First-principles data

FeRhCoSi [F-43m], [001] axis strained uniaxially by -1% | HSE06 | density of states within about 0.2 eV of the Fermi level: 0.126 states/eV per atom | spin polarisation near the Fermi level: 92.58 % | largest spin moment on one atom: 3.550 μB | energy relative to the unstrained cell: 0.663 meV/atom | uniaxial stress, positive in tension: -1.914 GPa
NbW4 [I4/mmm] | GGA-PBEsol | density of states within about 0.2 eV of the Fermi level: 0.344 states/eV per atom | shear modulus (Hill average): 136.8 GPa | Young's modulus (Hill average): 354.9 GPa | elastic constant C11: 505.7 GPa | elastic constant C12: 187.7 GPa | elastic constant C13: 186.5 GPa
ScZnGaAl [Pmmm] | r²SCAN | density of states within about 0.2 eV of the Fermi level: 0.280 states/eV per atom | mean Fermi velocity: 8.132 10⁵ m/s
Ti3Ge5As [C2] | GGA-PBEsol | density of states within about 0.2 eV of the Fermi level: 0.361 states/eV per atom | shear modulus (Hill average): 100.8 GPa | Young's modulus (Hill average): 239.6 GPa | Poisson's ratio (Hill average): 0.188 | longitudinal speed of sound in a polycrystal: 6.145 km/s | transverse speed of sound in a polycrystal: 3.808 km/s
CeCuGe [P63/mmc], -1.6% biaxial strain in the (0001) plane | AM05 | density of states within about 0.2 eV of the Fermi level: 2.533 states/eV per atom | spin polarisation near the Fermi level: 74.01 % | largest spin moment on one atom: 0.686 μB | energy relative to the unstrained cell: 3.413 meV/atom | mean in-plane stress, positive in tension: -1.791 GPa; vs measured: unstrained CeCuGe (P63/mmc): ordered moment 1.11 μB (for Ce, 1.5 K, neutron powder diffraction)
CaIrCu [Imma], keeping the CaIrPd lattice | LAK | density of states within about 0.2 eV of the Fermi level: 0.676 states/eV per atom
LaCuO [P4/nmm], on the lattice of LaAuO | mBEEF | density of states within about 0.2 eV of the Fermi level: 0.227 states/eV per atom
LaScGa2 [P4/mmm] | GGA-PBEsol | density of states within about 0.2 eV of the Fermi level: 0.605 states/eV per atom | mean Fermi velocity: 3.654 10⁵ m/s | shear modulus (Hill average): 35.63 GPa | Young's modulus (Hill average): 91.46 GPa | elastic constant C11: 87.33 GPa | elastic constant C12: 64.31 GPa
TaRuPt4 [F-43m] | r²SCAN | density of states within about 0.2 eV of the Fermi level: 0.592 states/eV per atom | spin polarisation near the Fermi level: -26.42 % | shear modulus (Hill average): 115.6 GPa | Young's modulus (Hill average): 301.4 GPa | elastic constant C11: 380.6 GPa | elastic constant C12: 192.7 GPa
CrB-type YGe [Cmcm] | r²SCAN | density of states within about 0.2 eV of the Fermi level: 0.457 states/eV per atom | mean Fermi velocity: 4.960 10⁵ m/s
LaTiSiGe2 [I-4m2] | HSE06 | density of states within about 0.2 eV of the Fermi level: 0.490 states/eV per atom
HfNb5Pd2 [Immm], (100) biaxial strain, ε = +2% | r²SCAN+SOC | density of states within about 0.2 eV of the Fermi level: 1.047 states/eV per atom | energy relative to the unstrained cell: 4.839 meV/atom | mean in-plane stress, positive in tension: 2.355 GPa
Hf2Si2TeSe [P4mm] | HSE06 | density of states within about 0.2 eV of the Fermi level: 0.081 states/eV per atom
RhAl [P4mm] | GGA-PBEsol | density of states within about 0.2 eV of the Fermi level: 0.534 states/eV per atom
Ta3MnRh4 [I4/mmm] | MS1 | density of states within about 0.2 eV of the Fermi level: 0.699 states/eV per atom | spin polarisation near the Fermi level: -12.07 % | largest spin moment on one atom: 3.574 μB
Si3C2 [Cm] | GGA-PBEsol | density of states within about 0.2 eV of the Fermi level: 0.145 states/eV per atom
TiPdGe [P-62m] | rev-vdW-DF2 | density of states within about 0.2 eV of the Fermi level: 0.555 states/eV per atom
HfSnSe4 [Cmmm] | TM | density of states within about 0.2 eV of the Fermi level: 0.142 states/eV per atom
ScRh2Cu [P4/mmm] | BEEF-vdW | density of states within about 0.2 eV of the Fermi level: 1.271 states/eV per atom | mean Fermi velocity: 2.683 10⁵ m/s | shear modulus (Hill average): 52.39 GPa | Young's modulus (Hill average): 140.7 GPa | elastic constant C11: 199.7 GPa | elastic constant C12: 109.7 GPa
Ta2Ti2CN3 [P3m1], keeping the Ta2W2CN3 lattice | GGA-PBEsol | density of states within about 0.2 eV of the Fermi level: 0.587 states/eV per atom | spin polarisation near the Fermi level: 12.08 % | largest spin moment on one atom: 0.408 μB
Ga3P2Bi [P3m1] | r²SCAN | density of states within about 0.2 eV of the Fermi level: 0.096 states/eV per atom
Sr2LaNi [P4mm] | HISS | density of states within about 0.2 eV of the Fermi level: 0.822 states/eV per atom | mean Fermi velocity: 3.084 10⁵ m/s
Rh3PtAl4 [P4/mmm] | LAK | density of states within about 0.2 eV of the Fermi level: 0.391 states/eV per atom
CuRh3 [I4/mmm], keeping the IrRh3 lattice | optPBE-vdW | density of states within about 0.2 eV of the Fermi level: 1.326 states/eV per atom | mean Fermi velocity: 2.883 10⁵ m/s